DFT results

MgZn₂Be₃As₃H₃ [R3]; HSE06; electronic DOS in a window of about ±0.4 eV centered on the Fermi energy 0.085 states/eV per atom; highest Gamma-point phonon wavenumber of the calculated cell 1532 cm^-1
PbSnZn₂Te₄ [C2/m]; LDA; wavenumber of the lowest-lying optical phonon at the Brillouin zone centre (negative if imaginary) 23.78 cm^-1
BaPtAu4 [Cmmm], at 1 GPa; PBEsol; wavenumber of the lowest-lying optical phonon at the Brillouin zone centre (negative if imaginary) 49.59 cm^-1
Ru3Mo3Al2 [R32]; LDA; average volume per atom 14.0 Å³ per atom
Al5P3As2 [R3m]; evGW@r2SCAN; calculated VBM–CBM gap 2.08 eV
ZnN₆ [C2], uniaxial strain ∥ [100]: +1%; r2SCAN+rVV10; calculated direct band gap 3.842 eV
Ba4GeS5 [I4], at 2 GPa; r²SCAN; wavenumber of the lowest-lying optical phonon at the Brillouin zone centre (negative if imaginary) -73.53 cm^-1; mean high-frequency relative permittivity 5.282; isotropically averaged refractive index n(λ → ∞) 2.298; signed birefringence (nε − nω) -0.135
Mg₄RhAu [P4/mmm]; r²SCAN; ρ0λ along c 17.16 10⁻¹⁶ Ω m²
Hf₂TiGeO₈ [C222]; r²SCAN; formation energy -3.10 eV atom⁻¹
LiLa₂AuO₂Te₂ [P-4m2]; WC (remark: doubtful); effective mass of electrons 0.23 m_0
ordered Mg₀.₅Hg₀.₅S [P-4m2], uniaxial strain ∥ [100]: -2%; PBEsol; calculated VBM–CBM gap 0.99 eV
Mg2Hg2STe3 [Pmm2]; PBEsol0+SOC; calculated direct band gap 1.611 eV
AuPN₂ [I-42d]; r²SCAN; effective mass of electrons 0.48 m_0
barium aluminum oxide [C2]; r²SCAN; formation energy -3.32 eV atom⁻¹ [experiment: BaAl2O4 (P63): formation enthalpy = -2324 kJ/mol (298 K, Kubaschewski's thermochemical tables)]
Ta₂Se₃ [P2₁/m], (100) in-plane biaxial strain of -2.4%; PBEsol; electronic DOS in a window of about ±0.2 eV centered on the Fermi energy 0.353 states/eV per atom; E(ε) − E(0) 14.24 meV per atom; average in-plane stress (tensile positive) -5.041 GPa
ZnBiInS₄ [Imma]; HSE06; calculated direct band gap 2.269 eV
V5Ga [Cmmm]; r2SCAN+rVV10; electronic DOS in a window of about ±0.2 eV centered on the Fermi energy 0.958 states/eV per atom
MnW2Co3Pt3Ni3 [P-1]; HSE06 (remark: doubtful); average volume per atom 13.4 Å³ per atom
Ir2AgAuSn8 [I4/mmm]; rMS-RPBEl; calculated VBM–CBM gap 0.00 eV
Mn₃Mo [Immm], (001) in-plane biaxial strain of -2.4%; PBEsol; wavenumber of the lowest-lying optical phonon at the Brillouin zone centre (negative if imaginary) 131.9 cm^-1
Y₃RuZn₂ [P4/mmm]; rev-vdW-DF2; average volume per atom 21.5 Å³ per atom
La₃YO₈ [Cm], lattice parameters set to YLu₃O₈ values; MACE-MPA-0 (machine-learned potential) (remark: without LO-TO splitting); highest-frequency Γ mode without LO–TO splitting 1016 cm^-1
Mg₂ZrZn₆ [P6/mmm]; r2SCAN+D3(BJ)-ATM; electronic DOS in a window of about ±0.2 eV centered on the Fermi energy 0.419 states/eV per atom
HfWS₂Te₂ [P3m1]; LDA; electronic DOS in a window of about ±0.2 eV centered on the Fermi energy 0.443 states/eV per atom